Compound & Symmetry & Method & Volume per atom [Å3/atom] & measured \\
\hline
Tl4Ta2S11 & P-1 & BEEF-vdW & 29.4 & volume 25.74 Å³/atom (diffraction) \\
PtLa & Cmcm & r2SCANh & 25.3 & - \\
filled skutterudite Ru$_{4}$LaP$_{12}$ & - & revPBE+D3 & 14.9 & - \\
hcp zinc metal & - & B3LYP & 16.9 & volume 15.21 Å³/atom (diffraction) \\